Simulation summary

Q: What does DFT (r2SCAN) give for HfOs2 (P63/mmc)?
A: The integrated solar absorptance A_sol of an optically flat surface is 35 %, the localized surface plasmon resonance quality factor −ε1/ε2 at 450 nm is 0.25, the reflectivity R(λ = 450 nm) is 60 % and the polarization contrast in reflectance at 450 nm is 3 points.

Q: What does Boltzmann equation in PET-MAD, on a structure that the potential relaxed and DFT didn't give for Sr2HgTeO6 (P21/c) (temperature: 300)?
A: The relative weight of the Wigner coherence term in κ_lat at 300 K (BTE with an ML interatomic potential) is 18 %, the proportion of heat-carrying phonon scattering due to 4-phonon interactions at 300 K (Peierls-Boltzmann equation, machine-learning force field) is 8 % and the Λ at κ_cum/κL = 0.5 (MLP-based phonon BTE, 300 K) is 9.4 nm.

Task: estimate the r2SCAN with the coupling to phonons result for LiSr2RhH6 (Fm-3m).
Answer: r2SCAN Sommerfeld coefficient 10.32 mJ/(mol K²)

Q: What does r2SCAN, from the Fermi surface give for CaRh2P2 (I4/mmm)?
A: The average plasma frequency ωp is 2.98 eV.

Task: estimate the hybrid DFT (HSE06) result for ScInF6 (Fm-3m).
Answer: calculated Eg^dir 8.33 eV

Q: What does r2SCAN+rVV10, for the best-conducting or the mean polarisation give for CuAl2-type Zr2Rh?
A: The lowest plasmon excitation energy (polarization-averaged or polarized along the best-conducting direction) is 10.35 eV.

Q: What does r2SCAN+rVV10 give for Cs3AuI2 (I4/mmm)?
A: The enthalpy of formation is -1.23 eV/atom.

Task: estimate the DFT (PBEsol) result for B2 YZn (Pm-3m).
Answer: logarithmic average phonon frequency ω_log 12.1 meV, defect-free London length λL 62 nm, superconducting coherence length in the clean limit 66 nm, Fermi-surface variation of the superconducting energy gap Δ 63 % and product λ⟨ω²⟩ of EPC constant and mean square phonon frequency 146 meV²

Q: What does DFT (PBEsol) give for rock-salt ScBi (Fm-3m)?
A: The phonon-limited resistivity along the most conductive direction at 300 K is 17.88 μΩ cm, the resistivity anisotropy ρ_max/ρ_min is 1.00, the Ziman resistivity ρe-ph at T = 77 K is 2.79 μΩ cm, the phonon-limited TCR at 300 K is 0.36 % per K, the electron mean free time in the Drude model at 300 K is 32.8 fs and the PBEsol plasma energy is 2.89 eV.

Q: What does DFT (r2SCAN) give for CsKO (P4/nmm)?
A: The enthalpy of formation is -1.11 eV/atom.

Q: What does r2SCAN+rVV10 give for Tl5Te3 (I4/mcm)?
A: The net magnetization is 0.00 μB per atom.

Q: What does r2SCAN+rVV10 give for gamma-CuI (F-43m)?
A: The net magnetization is 0.00 μB per atom.

Task: estimate the DFT (r2SCAN) result for PbLuInS4 (Pnma) (remark: without LO-TO splitting).
Answer: highest optical phonon frequency at Γ 341 1/cm

Task: estimate the DFT (r2SCAN) result for MgAl2O4 (magnesium aluminate) (R32) (remark: without LO-TO splitting).
Answer: highest optical phonon frequency at Γ 1030 1/cm
Experimentally, MgAl2O4 (cubic spinel, Fd-3m) has a highest zone-centre phonon of 768 cm⁻¹ (single crystal, confocal Raman).

Q: What does PET-MAD, harmonic (on a structure that the potential relaxed and DFT didn't) give for LaPt3Cu2 (P6/mmm) (element: La)?
A: The frequency of the softest zone-centre optic mode with a machine-learning interatomic potential (negative when imaginary) is 37 1/cm, the highest Γ-point phonon frequency without LO-TO splitting (machine-learning potential) is 266 1/cm, the minimum phonon frequency over cell-doubling q-points with a machine-learned interatomic potential (negative values denote imaginary frequencies) is -8 1/cm, the wavenumber of the largest imaginary mode from a machine-learned force field (written as negative, 0 if absent) is -8 1/cm and the phonon ω_max (MLIP) is 275 1/cm.

Task: estimate the DFT (r2SCAN) result for La4BiO4(SO4)(OH)S2 (P21/c).
Answer: theoretical density 5.67 g/cm^3, ΔE vs. competing phases 12 meV/atom and cohesive energy Ec 5.67 eV/atom